DFT results

Q: What does r²SCAN give for ZrRu3B2 [P6/mmm]?
A: The V/N is 12.6 Å³/atom.

Task: estimate the r2SCAN+U result for ZnVO(SeO3)2 [P2_1/c].
Answer: V/N 14.1 Å³/atom
Experiment gives ZnVO(SeO3)2 (P21/c) a volume of 14.12 Å³/atom (293 K, diffraction).

Task: estimate the r²SCAN result for Na3ScTi2Se6 [C2/m].
Answer: V/N 22.0 Å³/atom

Q: What does r²SCAN give for FeNi5Sb [P4/mmm]?
A: The V/N is 12.9 Å³/atom.

Task: estimate the r²SCAN result for Ba3Zn2Sn2 [C2/m].
Answer: V/N 35.1 Å³/atom

Task: estimate the r²SCAN result for MgPd6Au5 [Immm].
Answer: V/N 16.1 Å³/atom

Task: estimate the r²SCAN result for HfCo4Sn6 [I-42m].
Answer: V/N 18.3 Å³/atom

Q: What does r²SCAN give for Rb3Ac2PuO6 [C2/m]?
A: The V/N is 20.4 Å³/atom.

Q: What does r²SCAN give for V3W [Immm]?
A: The V/N is 13.9 Å³/atom.

Task: estimate the r2SCAN+rVV10 result for Rb3Ce2CrS6 [C2/m].
Answer: V/N 26.9 Å³/atom

Task: estimate the r²SCAN result for RhZnGa2 [Cmcm].
Answer: V/N 15.0 Å³/atom

Task: estimate the r²SCAN result for Mg2FeIrGe2 [Ibam].
Answer: V/N 16.6 Å³/atom

Q: What does r²SCAN give for Au3In2Ge [Cmc2_1]?
A: The V/N is 21.0 Å³/atom.

Task: estimate the r²SCAN result for K3Ca(AsO4)2 [C2/m].
Answer: V/N 15.9 Å³/atom

Q: What does r2SCAN+rVV10 give for SrNi4Bi12 [Im-3]?
A: The V/N is 26.3 Å³/atom.

Q: What does r2SCAN+rVV10 give for NbOIBr [C2]?
A: The V/N is 24.9 Å³/atom.

Task: estimate the r²SCAN result for Mg2CuAg [P4/mmm].
Answer: V/N 16.6 Å³/atom

Task: estimate the r2SCAN+rVV10 result for C13H9ClO2 [P-1].
Answer: V/N 10.1 Å³/atom

Q: What does r²SCAN give for Zr5Si3Sb [P6_3/mcm]?
A: The V/N is 19.6 Å³/atom.

Task: estimate the r2SCAN+rVV10 result for K3Na2LiI6 [C2/m].
Answer: V/N 36.5 Å³/atom

Task: estimate the r2SCAN+rVV10 result for MnAuInTe3 [Pnma].
Answer: V/N 27.0 Å³/atom

Q: What does r²SCAN give for SrCu3Sb2 [C2/m]?
A: The V/N is 21.1 Å³/atom.

Task: estimate the r2SCAN+rVV10 result for Rb4HgBr7 [C2/m].
Answer: V/N 38.2 Å³/atom

Q: What does r2SCAN+rVV10 give for KCuSe [Cmcm]?
A: The V/N is 28.9 Å³/atom.
In experiments on KCuSe (P63/mmc), the volume is 24.06 Å³/atom (diffraction).

Q: What does r²SCAN give for Ti3Ni4Al2 [P-3m1]?
A: The V/N is 12.9 Å³/atom.

Task: estimate the r²SCAN result for Ba7Pt5 [C2/m].
Answer: V/N 35.5 Å³/atom

Task: estimate the r2SCAN+rVV10 result for Fr2YAgI6 [Fm-3m].
Answer: V/N 43.1 Å³/atom

Task: estimate the r²SCAN result for NaTcF6 [P312].
Answer: V/N 14.4 Å³/atom

Q: What does r²SCAN give for HfNb8 [C2/m]?
A: The V/N is 18.4 Å³/atom.

Q: What does r²SCAN give for Mg2Pd8Se [Immm]?
A: The V/N is 15.8 Å³/atom.

Task: estimate the r²SCAN result for TaSn2 [I4/mcm].
Answer: V/N 22.3 Å³/atom
Measurements on TaSn2 (Fddd) find a volume of 22.04 Å³/atom (diffraction).

Q: What does r²SCAN give for Cu8Se3S3 [R-3m]?
A: The V/N is 17.4 Å³/atom.